crystal	symmetry	system	experimental value	method	remark	result
RuTi<sub>2</sub>Ta<sub>2</sub>	No. 139	-	-	DFT-r2SCAN	-	C<sub>33</sub> 197.2 GPa; C<sub>44</sub> 102.6 GPa; Poisson's ratio (Hill) 0.324; longitudinal sound speed in the polycrystalline material 4.919 km s⁻¹; transverse acoustic velocity v<sub>T</sub> in polycrystalline form 2.508 km s⁻¹; Θ<sub>D</sub> (elastic) 327.8 K
MnZnP	No. 129	-	-	MACE-MPA-0 (machine-learned potential)	-	ΔE<sub>f</sub> -0.33 eV per atom
CuHf<sub>2</sub>H<sub>2</sub>	No. 139	-	-	DFT-PBEsol	-	ΔE<sub>f</sub> -0.38 eV per atom
InTi<sub>4</sub>C<sub>2</sub>Se	No. 187	-	-	DFT-PBEsol	-	lowest optical-branch frequency at the BZ center (negative for an imaginary mode) 77.37 1/cm; basal-plane ρ<sub>e</sub>-ph at 300 K 13.09 uOhm cm; e-ph resistivity at 300 K (I ∥ c) 32.08 uOhm cm; e-ph coupling constant 0.132; electron MFP at 300 K 15.42 nm
PbRhHfLi	No. 216	-	-	PET-OMAD-S (machine-learned potential)	-	mean atomic volume 16.9 Å3/atom
Sc2Pd2HgAu	Amm2	-	-	MS-PBEl	-	ΔE<sub>f</sub> -0.84 eV per atom
Cs2NaInCl6 (cesium sodium indium chloride)	Fm-3m	on the lattice of Cs2AgInCl6	unstrained Cs2NaInCl6 (Fm-3m): optical gap 4.9 eV (powder, UV-vis absorption)	DFT-HSE06	-	theoretical energy band gap 4.55 eV
IrMoTa<sub>2</sub>	No. 123	-	-	DFT-HSE06	-	theoretical energy band gap 0.00 eV
ordered Mg<sub>0.8</sub>Cd<sub>0.2</sub>O	No. 87	-	-	DFT-PBEsol	-	average electron effective mass 0.30 mₑ
ordered In<sub>0.25</sub>Al<sub>0.75</sub>Sb<sub>0.5</sub>As<sub>0.5</sub>	No. 160	-	-	DFT-PBEsol	doubtful: the gap is so narrow that the bands may be inverted	direction-averaged hole mass m<sub>h</sub> (harmonic mean) 0.105 mₑ
HfSnS4	I-4	-	-	DFT-r2SCAN	-	mean atomic volume 29.2 Å3/atom
Zn<sub>2</sub>MgSeTe<sub>2</sub>	No. 44	at the lattice parameters of CdZn<sub>2</sub>SeTe<sub>2</sub>	-	OFR2	-	theoretical energy band gap 1.67 eV